How well do first-principles methods describe InP3O9 (Cc)?

Density. Calculations give 3.3 g/cm³ with HSE, 3.37 g/cm³ with r²SCAN, 3.227 g/cm³ with GGA-PBE and 3.47 g/cm³ with r²SCAN+rVV10. Measurements give 3.41 g/cm³ (monoclinic, experimental density) and 3.44 g/cm³ (monoclinic, calculated from lattice parameters).

Volume. Calculations give 13.31 Å³/atom with r²SCAN, 12.98 Å³/atom with PBE+D3, 13.6 Å³/atom with HSE, 13.99 Å³/atom with MACE-MPA-0 (machine-learned potential), 13.91 Å³/atom with SevenNet-0 (machine-learned potential), 13.44 Å³/atom with MACE-MPA-0+D3(BJ) (machine-learned potential), 13.02 Å³/atom with PET-OMAD-S+D3(BJ) (machine-learned potential), 12.96 Å³/atom with r²SCAN+rVV10, 13.92 Å³/atom with GGA-PBE and 12.78 Å³/atom with LDA. In the lab it is 13.12 Å³/atom (diffraction).